1. Bi4Sb2Se3 (space group P-3m1): r²SCAN+D3(BJ) V/N 30 Å^3/atom
2. RuSiZr (space group Pnma, No. 62): DFT (PBEsol) V/N 16 Å^3/atom; vs experiment: RuSiZr (P-62m): volume = 15.78 Å³/atom (diffraction)
3. Co₂Ga₃ (space group P3̄m1, No. 164), -1% [0001] uniaxial strain: DFT (r2SCAN) V/N 13 Å^3/atom
4. ordered AlP₀.₅As₀.₅ (space group Pmn2₁, No. 31): MACE-MPA-0 (machine-learned potential) V/N 22 Å^3/atom
5. Au (space group Fm-3m): r²SCAN+D3(BJ) V/N 17 Å^3/atom; vs experiment: volume = 16.96 Å³/atom (diffraction)
6. FeMn₄ (space group I4/m, No. 87): MEAM (force field) (remark: doubtful: it relaxed to a cell whose proportions differ from the given one's by over 8%) V/N 12 Å^3/atom
7. Ga₃La₄Sn (space group Pmm2, No. 25): optPBE-vdW V/N 29 Å^3/atom
8. LiNiO₂ (space group C2/c, No. 15): DFT (PBEsol) V/N 9 Å^3/atom
9. Au₂Cl₈Sn (space group P1̄, No. 2): rev-vdW-DF2 V/N 25 Å^3/atom
10. Al₂HfO₆Pb (space group Amm2, No. 38): r²SCAN+rVV10 V/N 11 Å^3/atom
11. As₂In₃N (space group P3m1, No. 156): DFT (r2SCAN) V/N 24 Å^3/atom
12. Au₃Zr₅ (space group P4/mmm, No. 123): DFT (r2SCAN) V/N 21 Å^3/atom